Calculated properties

MGGAC run on monoclinic ordered HfS1.5Se0.5 (P2_1/m, #11) (remark: doubtful) finished: average electron effective mass = 0.61 m₀
HSE run on rhombohedral SrNiSi2 (R3m, #160), neutral Si_i defect, 32-atom cell finished: DOS within ~0.4 eV of E_F = 0.267 states/eV per atom
HSE run on tetragonal Hf3FeRh2 (P4/mmm, #123), (101) facet, 11.9 Å film (remark: doubtful) finished: work function Φ = 3.6 eV
r²SCAN run on Cu3Sn2Bi (P63/mmc) finished: calculated band gap = 0.0 eV
GGA-PBEsol run on orthorhombic VAu6Cu (Pmmm, #47), Zn_Cu defect, 1 in 4 finished: ΔE_sub = -0.5 eV
r²SCAN run on chalcopyrite copper gallium telluride, Zr_Ga defect, 1 in 8 finished: net μ_spin per cell = 1 μB, maximum local spin moment = 0.571 μB
rMS-RPBEl run on monoclinic InAl4PAs4 (Cm, #8), (010) facet, 4.0 Å film finished: calculated E_g^dir = 2.347 eV
GGA-PBEsol run on CaTi2O4-type magnesium aluminum oxide, vanadium dopant on an aluminum site, 1 in 12 (remark: doubtful) finished: calculated widest gap in the density of states around E_F = 2.354 eV
HSE run on ZnCdSi2As4 (C2) finished: alloy formation enthalpy from the I-42d parent compounds ZnSiAs2 and CdSiAs2 = 9.991 meV per atom
r²SCAN run on alpha-lithium iridate, (010) facet, 8.4 Å film finished: calculated band gap = 0.2 eV [experiment: bulk Li2IrO3 (C2/m): band gap = 0.34 eV (optical conductivity onset)]
rMS-RPBEl run on hexagonal HfMo2N3 (P6_322, #182), (10-10) facet, 13.0 Å film finished: DOS within ~0.2 eV of E_F = 0.347 states/eV per atom
r²SCAN run on cubic Ra2ZrSnO6 (Fm-3m, #225), Rb_Ra defect, 1 in 8 finished: calculated widest gap in the density of states around E_F = 4.390 eV, calculated highest occupied to lowest unoccupied eigenvalue gap = 0.000 eV
r²SCAN run on orthorhombic Hf2SnGeO8 (Pmmm, #47), neutral Va_Ge defect, 48-atom cell, from the pure elements finished: energy of formation = 10.3 eV
HISS+SOC run on monoclinic NbWMo (C2/m, #12), (110) facet, 7.8 Å film (remark: doubtful: it includes the strain energy of another functional's geometry) finished: specific surface energy = 3.7 J/m^2
HSE run on hexagonal CaPd2Ga3 (P6/mmm, #191), Ta_Ca defect, 1 in 6 finished: DOS within ~0.4 eV of E_F = 0.317 states/eV per atom
r²SCAN run on Ca2ZnNBi (P4/mmm) finished: DOS within ~0.4 eV of E_F = 0.121 states/eV per atom
r2SCAN+rVV10 run on Co3Ag (P-6m2), Au substituting for Ag, 1 in 9 finished: spin polarisation near the Fermi level = -67.47 %
r2SCAN+rVV10 run on orthorhombic TiMo (Pmmn, #59), (001) facet, 8.9 Å film finished: DOS within ~0.2 eV of E_F = 1.510 states/eV per atom
rMS-RPBEl run on RhZnSb (F-43m) finished: DOS within ~0.4 eV of E_F = 0.540 states/eV per atom
PBEsol+DMFT run on cubic MgNi2Al (Fm-3m, #225) finished: maximum dynamically screened moment of a d shell in the paramagnetic state = 0.080 μB, maximum instantaneous local moment of a d shell = 0.917 μB, mass enhancement factor = 1.258
HSE run on trigonal Ba7Al13 (P-3m1, #164), Ga_Al defect (6-fold site), 1 in 26 finished: DOS within ~0.4 eV of E_F = 0.373 states/eV per atom
r²SCAN run on monoclinic W2P3 (C2/m, #12) finished: calculated band gap = 0.0 eV
r2SCAN+D3(BJ) run on trigonal In4GaAlN6 (P3, #143), neutral Va_In defect (site 1 of 2), 36-atom cell finished: net μ_spin per cell = 3 μB, maximum local spin moment = 0.657 μB
r2SCAN+rVV10 run on tetragonal Sr2Ca2SbBiO (I4mm, #107), (100) facet, 11.9 Å film finished: work function Φ = 3.2 eV